Benchmark for NiAu2(NH3)2(CN)4 (C2/c)

Volume
- expt.: 14.01 Å³/atom (90 K, diffraction)
- calculated, r2SCAN+rVV10: 13.29 Å³/atom